orthorhombic CdZnSeS [I2₁2₁2₁] / DFT-HSE06 / calculated Eg: 2.16 eV; vs experiment: Cd0.5Zn0.5S0.5Se0.5 (wurtzite, P63mc): band gap 2.45 eV (film, 300 K, optical transmission)
Ca2CeO4 [Pbam] / DFT-HSE06 / calculated Eg: 4.13 eV
orthorhombic BaRhSb₂ [Cmcm] / r2SCAN+rVV10 / calculated Eg: 0.00 eV
orthorhombic Sr₂ZnS₃ [Pnma] / DFT-HSE06 / calculated Eg: 3.37 eV